{"formula": "CuAu-ordered Ga2PAs", "sg": "P-4m2, #115", "case": "(001) biaxial strain, ε = +0.75%", "xc": "PBE+D3", "calculated band gap [eV]": 0.82, "experiment": "unstrained Ga2PAs (alloy, F-43m): band gap 2.0 eV (300 K)"}
{"formula": "GaAlN2", "sg": "R3m, #160", "case": "+1.6% (0001) biaxial strain, out-of-plane dimension fixed", "xc": "PBE0@PBE", "calculated band gap [eV]": 4.43}